DFT results

B1 NaBr, -1% biaxial strain in the (110) plane by PBEsol (remark: without LO-TO splitting) → highest zone-center phonon 148 cm-1 [measured: NaBr (Fm-3m): highest zone-centre phonon 135 cm⁻¹ (film, far-infrared transmission)]
A15 Ta3Au (space group Pm-3n) by PBEsol (remark: without LO-TO splitting) → highest zone-center phonon 207 cm-1